Crystal; Space group; System; Method; Remark; Result; expt.
HfZrCN; P4mm; Nb atom occupying a Zr lattice site (NbZr) (next to 2 C and 4 N), 1 of 12 replaced; r2SCAN+SOC; -; density of states within about 0.4 eV of the Fermi level 0.228 states/eV per atom; -
LiC2HO2; P-1; -; DFT (r2SCAN); -; volume 10 Å³ per atom; volume = 9.79 Å³/atom (120 K, diffraction)
Sc4Ru3Pd; P4/mmm; Pt atom occupying a Pd lattice site (PtPd), 1 of 4 replaced; r2SCAN+SOC; doubtful: it includes the strain energy of another functional's geometry; substitution energy -0.8 eV; -
SnSi2Ge3; P-4m2; C atom occupying a Ge lattice site (CGe) (site 2 of 4), 1 of 12 replaced; hybrid DFT (HSE06); doubtful: it includes the strain energy of another functional's geometry; substitution energy 2.1 eV; -
Ni3Sn; I4/mmm; Bi atom occupying a Sn lattice site (BiSn), 1 of 8 replaced; DFT (PBEsol); -; density of states within about 0.4 eV of the Fermi level 0.925 states/eV per atom; -
Co2AgAl; P-6m2; (11-20) surface, thickness t = 5.3 Å; DFT (r2SCAN); -; work function 4.2 eV; -
wolframite-type ZnMoO4; -; Cu atom occupying a Zn lattice site (CuZn), 1 of 4 replaced; DFT (r2SCAN); -; "net spin moment of the cell 1 μB; largest spin moment on one atom 0.702 μB"; -
Ag2H2F5; Immm; (0 1 0) surface, thickness t = 7.2 Å; DFT (r2SCAN); -; "distance between the film's outermost nuclei 5.435 Å; shortest distance between two atoms 0.971 Å"; -
Pt3Ag5; P4/mmm; -; hybrid DFT (HSE06); doubtful; density of states within about 0.4 eV of the Fermi level 0.548 states/eV per atom; -
BaAg5Zn2; Immm; (0 1 0) surface, thickness t = 11.4 Å; BLYP; doubtful: it includes the strain energy of another functional's geometry; surface energy 0.6 J/m²; -
NaGeBiTe3; P3m1; (11-20) surface, 6.5 Å film; HISS; -; electron affinity 4.0 eV; -
ScInS3; Cmc21; sheet, number of layers: 2; DFT (LDA); -; mean electron effective mass 0.48 electron masses; -
In3Ga3P2As4; P3m1; neutral P-on-Ga antisite (PGa) (site 3 of 3), 48 atoms per supercell, pure elements as reference; hybrid DFT (HSE06); doubtful: it includes the strain energy of another functional's geometry; formation energy 2.7 eV; -
W6Si3C2N; P2; -; DFT (PBEsol); -; bulk modulus 270 GPa; -
Ba3Sr2Ca; Cmmm; neutral Sr interstitial, 24-atom cell; rMS-RPBEl; -; density of states within about 0.4 eV of the Fermi level 1.488 states/eV per atom; -
Ba3SiO5; I4/mcm; -; GW (G0W0 from HSE06); -; "computed widest gap near the Fermi level 5.586 eV; computed gap between filled and empty levels 5.586 eV"; -
ordered Pb2CdSe2.5Te0.5; P-3m1; (10-10) surface, thickness t = 11.0 Å; LAK; -; electron affinity 4.2 eV; -
FeSeS; P213; -; DFT (PBEsol); -; lowest optical phonon at the zone centre (negative if imaginary) 169.3 cm⁻¹; -
CdZn5S6; Cm; -; SCAN; -; "computed widest gap near the Fermi level 2.363 eV; computed gap between filled and empty levels 2.363 eV"; -
RbAlPH; P63mc; (11-20) surface, thickness t = 4.0 Å; DFT (r2SCAN); -; ionization potential 3.8 eV; -
MgFeRhPt; F-43m; -; DFT (r2SCAN); -; lattice constant a 6.114 Å; -
ordered In0.5Al0.5Sb; R3m; -; DFT (r2SCAN); -; "lattice constant a 4.500 Å; lattice constant c 44.13 Å"; -
Sc6O; P-31m; neutral vacant Sc site (VSc), 28-atom host supercell; DFT (PBEsol); -; density of states within about 0.4 eV of the Fermi level 1.426 states/eV per atom; -
ordered Mg0.25Zn0.75Se0.75Te0.25; P3m1; (11-20) surface, thickness t = 8.2 Å; hybrid DFT (HSE06); -; computed smallest direct gap 2.837 eV; -